PET-OMAD-S (machine-learned potential) gives rhombohedral Pb2Sn2MgS5 (No. 160) (at 4 GPa) an atomic volume of 22 Å^3/atom.
PBEsol predicts that monoclinic TiNiAl6 (No. 12) (at 10 GPa) has an atomic volume of 14 Å^3/atom.
r2SCAN predicts that cubic Cu3AsS4 (No. 215) (+1% uniaxial strain along [001]) has an atomic volume of 18 Å^3/atom. As measured, unstrained Cu3AsS4 (Pmn21) has a volume of 18.37 Å³/atom (diffraction).
SevenNet-0 (machine-learned potential) predicts that cubic Sc2CdS4 (No. 227) has an atomic volume of 23 Å^3/atom.
MACE-MPA-0 (machine-learned potential) gives tetragonal ScFe2Ga4 (No. 139) (at 8 GPa) an atomic volume of 14 Å^3/atom.
vdW-DF-C09 gives orthorhombic HgBrI (No. 36) (at 1 GPa) (remark: doubtful) an atomic volume of 30 Å^3/atom.
BEEF-vdW predicts that orthorhombic HfNb2P (No. 63) has an atomic volume of 17 Å^3/atom.
r2SCAN+D3(BJ) predicts that C3H3N7S3 (P-1) (at 4.5 GPa) has an atomic volume of 11 Å^3/atom.
PBEsol gives rhombohedral CaLa2RhO6 (No. 148) (-0.75% biaxial strain in the (0001) plane) an atomic volume of 13 Å^3/atom.
GFN1-xTB (tight binding) predicts that α-Sn has an atomic volume of 34 Å^3/atom. Experimentally, it has a volume of 34.19 Å³/atom (diffraction).
PET-OMAD-S (machine-learned potential) predicts that cubic Nb3Se (No. 223) has an atomic volume of 17 Å^3/atom.
PET-MAD-S 1.6 (machine-learned potential) predicts that tetragonal LaSF (No. 129) (+0.5% biaxial strain in the (001) plane) has an atomic volume of 19 Å^3/atom. Measurements on unstrained LaSF (P4/nmm) find a volume of 19.09 Å³/atom (diffraction).
r2SCAN gives tetragonal GaAl4N2As3 (No. 119) (at 3 GPa) an atomic volume of 16 Å^3/atom.
rVV10 predicts that monoclinic C6H6BFO2 (No. 14) (+1% biaxial strain in the (010) plane) has an atomic volume of 10 Å^3/atom. In experiments on unstrained C6H6BFO2 (P21/c), the volume is 10.13 Å³/atom (294 K, diffraction).
r2SCAN gives tetragonal GaIn4As2Sb3 (No. 119) (+1% uniaxial strain along [100]) an atomic volume of 31 Å^3/atom.
r2SCAN gives CoNi5Al (I4mm) an atomic volume of 11 Å^3/atom.
r2SCAN predicts that Hf4IrNi3 (R-3m) has an atomic volume of 16 Å^3/atom.
r2SCAN predicts that Nb2IrCo (R-3m) has an atomic volume of 16 Å^3/atom.
HSE12s predicts that rhombohedral InGa6N4As3 (No. 160) (+1% biaxial strain in the (0001) plane) has an atomic volume of 17 Å^3/atom.
MEAM (force field) predicts that orthorhombic CuCo5 (No. 65) (+1.5% biaxial strain in the (100) plane) has an atomic volume of 11 Å^3/atom.
r2SCAN+D3(BJ) gives monoclinic C3HClS3 (No. 14) an atomic volume of 18 Å^3/atom. Experiment gives C3HClS3 (P21/c) a volume of 18.71 Å³/atom (295 K, diffraction).
PBEsol gives rhombohedral Lu3AlTe6 (No. 148) an atomic volume of 30 Å^3/atom.
PET-OMat-S (machine-learned potential) predicts that KSnH (P21/m) has an atomic volume of 29 Å^3/atom.
mBEEF gives tetragonal W2N (No. 136) an atomic volume of 12 Å^3/atom.